{"formula": "Cr4S3OBr4", "case": "atomically thin sheet, +1% biaxial strain in its plane", "xc": "DFT (PBEsol)", "maximum site-projected spin moment [μ_B]": 2.784, "energy difference ΔE with respect to the unstrained lattice [meV per atom]": 1.703, "mean in-plane 2D stress (positive = tensile) [N/m]": 1.159}
{"formula": "nickel tungsten oxide NiWO4", "sg": "P2/c", "xc": "B3LYP", "remark": "not the ground state", "maximum site-projected spin moment [μ_B]": 1.684, "experiment": "ordered moment = 2.25 μB (single crystal, for Ni, single-crystal neutron diffraction)"}
{"formula": "MnTiCl6", "case": "sheet, +1.2% biaxial strain in its plane", "xc": "DFT (PBE)", "maximum site-projected spin moment [μ_B]": 4.364}
{"formula": "nickel oxide NiO", "sg": "R-3m", "xc": "rSCAN", "maximum site-projected spin moment [μ_B]": 1.535, "experiment": "ordered moment = 2 μB (rhombohedral, for Ni, neutron diffraction)"}